DFT results

According to GGA-PBEsol, GaInSSe in R3m, no. 160 (with the lattice vectors of ScInSSe) has a calculated band gap of 0.0 eV.
As measured, In0.5Al0.5P (zincblende random alloy, F-43m) has a smallest direct gap of 2.6 eV (film, low-temperature optical absorption). At the GGA-PBEsol level, InAlP2 in P3m1 shows a calculated band gap of 1.4 eV.
At the rVV10 level, MgNbVO2F8 in Cm, no. 8 shows a lowest optical phonon at the zone centre (negative if imaginary) of 41.87 cm⁻¹.
At the CHGNet 0.3.0 (machine-learned potential) level, YAgSeS in P3m1 (+1% biaxial strain in the (0001) plane) shows an energy relative to the unstrained cell of 0.662 meV/atom and a mean in-plane stress, positive in tension of 0.423 GPa.
At the r²SCAN level, Hf2ZrTi3N6 in C2/m (+0.8% uniaxial strain along [100]) shows a density of states within about 0.4 eV of the Fermi level of 0.388 states/eV per atom, an energy relative to the unstrained cell of 0.822 meV/atom and a uniaxial stress, positive in tension of 3.106 GPa.
At the PET-OMat-S+D3(BJ) (machine-learned potential) level, Hf2TiSiO8 in I-4m2, no. 119 (at a pressure of 9 GPa) shows a mean lattice thermal conductivity at 300 K of 4.734 W/(m K), a lattice thermal conductivity across the c axis at 300 K of 4.506 W/(m K), a lattice thermal conductivity along the c axis at 300 K of 5.189 W/(m K) and a mean lattice thermal conductivity at 300 K with a single isotope of each element of 4.745 W/(m K).
At the MACE-MPA-0 (machine-learned potential) level, ZrCo2P2 in I4/mmm, no. 139 (remark: without LO-TO splitting) shows a top optical phonon of 410 cm⁻¹.
At the GGA-PBEsol level, Zr4MgSn in I422, no. 97 (with the lattice vectors of Zr4AlSn) shows a resistivity from phonons at 300 K (in the basal plane) of 100.7 μΩ cm, a resistivity from phonons at 300 K (along c) of 64.53 μΩ cm, an electron-phonon coupling constant λ of 0.461 and an electrons' mean free path at 300 K of 2.396 nm.
According to r²SCAN, orthorhombic perovskite magnesium metatitanate in Pnma, no. 62 has a highest zone-centre vibration of the computed cell of 793.1 cm⁻¹.
Experiment gives SiC (4H, P63mc) a band gap of 3.26 eV (indirect). According to HSE, silicon carbide (SiC) in Imm2, no. 44 has a calculated band gap of 1.1 eV.
At the r2SCAN-L level, YSc3Al4Si4 in Cm shows a calculated band gap of 0.0 eV.
According to r2SCAN+D3(BJ)-ATM, LuZnPO in R-3m, no. 166 (remark: without LO-TO splitting) has a top optical phonon of 494 cm⁻¹.
Experimentally, GeTe2 (phase not stated) has an optical gap of 0.84 eV (film, annealed at 60 °C, partly crystallised, Tauc plot). At the rVV10 level, GeTe2 in P-3m1 (on the lattice of SiTe2) shows a calculated band gap of 0.0 eV.
At the GGA-PBEsol level, TiPtAuAg in I-4m2 shows an elastic Debye temperature of 260.8 K.
According to PET-OMat-S (machine-learned potential), MgZn3S2Te2 in R3m, no. 160 has a bulk modulus of 47 GPa.
According to r2SCAN+D3(BJ), SrCaI4 in P2/m, no. 10 ((100) biaxial strain, ε = -1%) has a lowest optical phonon at the zone centre (negative if imaginary) of 38.39 cm⁻¹.
According to GGA-PBEsol, Al5PAs4 in I-4, no. 82 has a static permittivity of 11.
At the GGA-PBEsol level, Cs2TiTeO6 in Fm-3m, no. 225 shows a Poisson's ratio (Hill average) of 0.310.
At the TPSS level, BaCa2Br6 in P-31m, no. 162 (+2.4% uniaxial strain parallel to [0001]) shows a calculated band gap of 5.1 eV.
As measured, AgAlSe2 (I-42d) has a band gap of 2.55 eV. At the r2SCAN+D3(BJ)-ATM level, silver aluminium selenide (AgAlSe2) in P63/mmc, no. 194 shows a calculated band gap of 1.3 eV.
According to HSE, Ru2Co3 in C2/m, no. 12 (remark: doubtful) has a volume of 13 Å³ per atom.
At the r²SCAN level, PdSi in P4/nmm shows a density of states within about 0.2 eV of the Fermi level of 0.229 states/eV per atom, a mean Fermi velocity of 7.401 10⁵ m/s, a shear modulus (Hill average) of 60.28 GPa, a Young's modulus (Hill average) of 161.1 GPa, an elastic constant C11 of 184.4 GPa and an elastic constant C12 of 154.2 GPa.
At the GGA-PBEsol level, NaLi3B2F10 in C2/m, no. 12 ((001) biaxial strain, ε = +1%) (remark: without LO-TO splitting) shows a top optical phonon of 1070 cm⁻¹.
At the SevenNet-0+D3(BJ) (machine-learned potential) level, BaBi2O4 in R-3m shows an elastic constant C44 of 1.05 GPa and a Poisson's ratio (Hill average) of 0.441.
According to r²SCAN, SbGa3N3As in P3m1, no. 156 has an energy of formation of 0.0 eV per atom.
According to PBEsol+D3(BJ)-ATM, MgScNO in P4/mmm, no. 123 (remark: doubtful) has a static permittivity of 31.
According to r²SCAN, MgLa2HfO6 in R-3, no. 148 has a calculated band gap of 4.9 eV.
According to HSE, SrMg2TeO6 in R-3, no. 148 (at a pressure of 5 GPa) has a calculated band gap of 5.2 eV.
According to PET-MAD-S 1.6 (machine-learned potential), PtCu2Zn3 in P4/mmm, no. 123 (remark: without LO-TO splitting) has a top optical phonon of 208 cm⁻¹.
According to GGA-PBEsol, NiRhPt4Al6 in I4/mmm, no. 139 has a volume of 14 Å³ per atom.
At the PET-OMAD-S (machine-learned potential) level, LaY2NC2 in P-3m1, no. 164 ((0001) biaxial strain, ε = +2%) shows an energy relative to the unstrained cell of 10.71 meV/atom and a mean in-plane stress, positive in tension of 4.885 GPa.
At the PET-MAD-S 1.6 (machine-learned potential) level, V5Pd in Cmmm, no. 65 shows a lowest optical phonon at the zone centre (negative if imaginary) of 136.3 cm⁻¹.